Computed values

Fe2CoGa (F-43m) by DFT (r2SCAN) => bulk modulus K 173 GPa
Zn3Te2Se (Cc) by r2SCANh => heat of formation -0.70 eV/atom
ZrTa3B4 (Pmm2), (001) surface by DFT (r2SCAN) => r²SCAN adsorption energy of F -2.596 eV
ZnNa₂O₂ (P2₁/c, monoclinic) by hybrid DFT (HSE06) => computed direct gap Eg^dir 2.75 eV
Y₂CaS₄ (Pnma, orthorhombic) by r2SCAN+U, scaled to measurement => r2SCAN+U-derived photon energy of Mn(II) emission 2.13 eV
AlPd₂Pr (Pnma, orthorhombic) by DFT (r2SCAN) => modulus of rigidity 32 GPa, Young modulus 86 GPa
SnCu₂Se₂S (Cmc2₁, orthorhombic) by DFT-PBEsol => theoretical density 5.57 g/cm3, energy above the convex hull of competing phases 45 meV/atom, density of states at the Fermi energy 0.03 per eV per atom
Ta₄HfBa₃O₁₅ (Pc, monoclinic) by r2SCAN+rVV10, averaged at 300 K => average hole effective mass 3.64 m0
ZnCdGe₂As₄ (I-4, tetragonal) by DFT (r2SCAN) => theoretical density 5.41 g/cm3, energy above the convex hull of competing phases 10 meV/atom, cohesive energy (E_coh) 2.89 eV/atom
MgHf3N4 (Pm-3m), compare: mixture by DFT (LDA) => LDA equilibrium volume 10.88 Å³ per atom, energy of formation ΔEf (DFT-LDA) -1.984 eV/atom
Pd₅Sr(11-20) surface (P6/mmm, hexagonal) by DFT (LDA) => surface energy per unit area 1.66 J/m2
tritantalum pentanitride (Ta₃N₅) (Cmcm, orthorhombic), point defect Mgᵢ by the study of a defect (r2SCAN, against HSE06's band edges) => energy of formation of the defect with the Fermi energy at the gap centre, in the growth limit that favours it -0.53 eV, formation energy of the interstitial with the Fermi level at midgap, referenced to the pure element -2.50 eV
Si₂₄Se₄₇S (P1, triclinic) by rev-vdW-DF2 => net spin moment 0.00 Bohr magnetons per atom
alpha-LiFeO2-type lithium indate by hybrid DFT (HSE06) => computed VBM–CBM gap 3.45 eV [measured: optical gap = 4.0 eV (from a Tauc plot, at an unstated temperature, by diffuse reflectance, on a powder)]
PdIn2 (Fm-3m) by hybrid DFT (HSE06) => computed VBM–CBM gap 0.00 eV
TaSi (Fm-3m) by DFT (r2SCAN) => net spin moment 0.00 Bohr magnetons per atom
Os₂USi₂ (I4/mmm, tetragonal) by DFT-PBEsol => bulk modulus K 213 GPa
MnCu3Si8P12 (P1) by DFT (r2SCAN) => heat of formation -0.25 eV/atom
V₃Pb₅O₁₂F (P6₃/m, hexagonal) by DFT (r2SCAN) => average volume per atom 15.9 Å³ per atom
TaHfSi (I4/mmm, tetragonal) by DFT (r2SCAN) => net spin moment 0.00 Bohr magnetons per atom
MoPtNbS₇(20-3) surface (C2/m, monoclinic) by r2SCAN+D4 => vacuum work function 5.23 eV
rhombohedral dibismuth tritelluride(0001) surface (R-3m, rhombohedral) by r2SCAN+rVV10 => ionisation energy 5.66 eV [measured: Bi2Te3 (R-3m): ionisation energy = 5.3 eV (photoemission threshold)]
Cu₃Li₂KAs₂(0001) surface (R-3m, rhombohedral) by DFT (r2SCAN) => r²SCAN adsorption energy of H 0.78 eV, r²SCAN adsorption energy of O 0.62 eV, r2SCAN adsorption energy of H relative to that of O 0.16 eV
SnRuCo₂(110) surface (Fm-3m, cubic) by DFT (r2SCAN) => surface energy per unit area 1.47 J/m2
YSbSe3 (P21/m), (001) surface by r2SCAN+rVV10 => surface energy per unit area 0.14 J/m2
double perovskite MoFeCa₂O₆ by hybrid DFT (HSE06) => net spin moment 0.40 Bohr magnetons per atom [measured: net moment = 0.36 μB/atom (give or take 0.1, with Fe on 4% of the Mo sites, at 5 K, by SQUID magnetometry, on a polycrystal)]
In₂AgAsS₂ (I-4m2, tetragonal) by DFT (r2SCAN) => heat of formation -0.49 eV/atom
Ti₂HfO₆(110) surface (Pbcn, orthorhombic) by DFT (r2SCAN) => ionisation energy 7.57 eV
Zn₃Co (P6₃/mmc, hexagonal), no spin by DFT (r2SCAN) => theoretical density 8.53 g/cm3, cohesive energy (E_coh) 2.27 eV/atom, density of states at the Fermi energy 0.588 per eV per atom
hexagonal iron monogermanide(0001) surface (P6/mmm, hexagonal) by DFT (r2SCAN) (remark: on the Fe3Ge side of (0001), next to Fe) => kinetic barrier to dissociative adsorption of CH₄ gas with the r2SCAN meta-GGA 1.251 eV, final-state energy for CH₄ dissociation onto adjacent sites (r2SCAN) 0.23 eV, ETS for CH₄ dissociation in r2SCAN 1.25 eV
Ho₃P₂Se (P-3m1, trigonal) by DFT (r2SCAN) => average volume per atom 22.7 Å³ per atom
enargite-type copper selenophosphate by DFT (r2SCAN) => heat of formation -0.21 eV/atom